Calculated properties

| Formula | Space group | Case | Theory | Remark | Result | experimental value |
|---|---|---|---|---|---|---|
| MgZnO2 | P3m1 | +3% biaxial strain in the (0001) plane | PBEsol | - | volume 12 Å^3/atom | - |
| BaLa2TiO6 | R32, No. 155 | - | PET-MAD-S 1.6+D3(BJ) (machine-learned potential) | - | volume 18 Å^3/atom | - |
| LaTi2BiO6 | R32, No. 155 | (0001)-plane biaxial strain: +1.6% | r2SCAN | - | volume 12 Å^3/atom | - |
| tetragonal ZnF2 | - | - | MACE-MPA-0+D3(BJ) (machine-learned potential) | - | volume 12 Å^3/atom | volume = 11.56 Å³/atom (diffraction) |
| zeta′-Au5Sn | - | (10-10) in-plane biaxial strain of +1.6%, no out-of-plane cell relaxation | MACE-MPA-0 (machine-learned potential) | - | ΔE vs. the undeformed cell 6.157 meV atom⁻¹; average in-plane stress (tensile positive) 3.095 GPa | - |
| WTaAl10 | P312, No. 149 | - | EAM (force field) | - | Hill-averaged shear modulus G_H 18.96 GPa; polycrystalline Young's modulus (Hill) 52.15 GPa; stiffness matrix element C11 109.6 GPa; stiffness matrix element C12 70.93 GPa; stiffness matrix element C13 41.20 GPa; stiffness matrix element C33 106.4 GPa | - |
| 2H-ZnS | - | - | PBE | - | wavenumber of the lowest-lying optical phonon at the Brillouin zone centre (negative if imaginary) 67.41 cm-1; average electronic part of the relative permittivity 5.845; long-wavelength index of refraction (isotropic average) 2.418; optical anisotropy Δn (n_e − n_o) 0.023 | ZnS (wurtzite, P63mc): size of the birefringence = 0.02; ZnS (zincblende, F-43m): electronic permittivity = 5.14; ZnS (β, F-43m): refractive index = 2.36 (single crystal, at 600 nm) |
| VSi2 | I4/mmm, No. 139 | - | PBE | - | volume 13 Å^3/atom | VSi2 (P6422): volume = 12.82 Å³/atom (diffraction) |
| ScYAl2O6 | R3 | - | PBEsol | - | computed min. direct gap 4.818 eV | - |
| W2Mo2GeSi7 | Pm, No. 6 | - | MACE-MPA-0 (machine-learned potential) | - | wavenumber of the lowest-lying optical phonon at the Brillouin zone centre (negative if imaginary) 123.0 cm-1 | - |
| Co4Hf4Ge7 | I4/mmm, No. 139 | (001)-plane biaxial strain: -0.5% | PBE | - | ΔE vs. the undeformed cell 0.872 meV atom⁻¹; average in-plane stress (tensile positive) -1.852 GPa | - |
| w-BN | - | (11-20) in-plane biaxial strain of +1.6%, no out-of-plane cell relaxation | PBEsol | - | computed E_g 4.9 eV | unstrained BN (hexagonal, P63/mmc): band gap = 5.95 eV (single crystal, direct) |
| SiGe2C | P-4m2, No. 115 | uniaxial strain ε = +0.5% along [100] | PBEsol | - | mean density of states in a window of roughly ±0.2 eV centred on E_F 0.071 states/eV per atom; ΔE vs. the undeformed cell 0.195 meV atom⁻¹; applied uniaxial stress (σ > 0 for tension) 0.878 GPa | - |
| Si | Ia-3, No. 206 | (001) in-plane biaxial strain of +3%, no out-of-plane cell relaxation | PBE | without LO-TO splitting | highest phonon wavenumber at q = 0 (without LO–TO splitting) 409 cm-1 | unstrained Si (Fd-3m): highest zone-centre phonon = 520 cm⁻¹ (Raman scattering) |
| KLaPdO3 | C2/m | -1.6% biaxial strain in the (010) plane | PBE | - | ΔE vs. the undeformed cell 4.250 meV atom⁻¹; average in-plane stress (tensile positive) -2.453 GPa | - |
| hexagonal Ta5Si3 | P63/mcm | - | r2SCAN | doubtful: it includes the strain energy of another functional's geometry | ΔH_f -0.5 eV atom⁻¹ | Ta5Si3 (I4/mcm): formation enthalpy = -76 kcal/mol (298 K) |
| Pb2ZrHfO6 | Amm2, No. 38 | - | PBEsol | - | computed E_g 2.6 eV | - |
| Ta2WN3 | P3 | - | MACE-MPA-0 (machine-learned potential) | - | volume 11 Å^3/atom | - |
| SiP2O7 | P63/m | +1% biaxial strain in the (0001) plane | LDA | - | directional harmonic mean hole mass ⟨1/m_h*⟩⁻¹ 1.775 m_0 | - |
| Na2H2OSe | Pm, No. 6 | at 8 gigapascals | LDA | - | conduction-band effective mass 0.32 m_0 | - |
| BiSbSeTe2 | - | sheet, +1.5% biaxial strain in its plane | r²SCAN+D3(BJ) | doubtful | electron affinity χ 4.3 eV | - |
| wurtzite GaN | P63mc | -1% biaxial strain in the (0001) plane | PBEsol | - | volume 11 Å^3/atom | unstrained GaN (P63mc): volume = 11.52 Å³/atom (diffraction) |
| Ti5S8 | C2/m, No. 12 | (001)-plane biaxial strain: -1.2% | PBE | - | mean density of states in a window of roughly ±0.4 eV centred on E_F 0.559 states/eV per atom; ΔE vs. the undeformed cell 2.285 meV atom⁻¹; average in-plane stress (tensile positive) -1.857 GPa | - |
| Te-I | - | - | LDA | - | stiffness matrix element C44 49.19 GPa; Voigt-Reuss-Hill Poisson ratio ν_VRH 0.239 | C44 = 30.9 GPa (at room temperature, on a single crystal), Poisson's ratio = 0.33 (hexagonal) |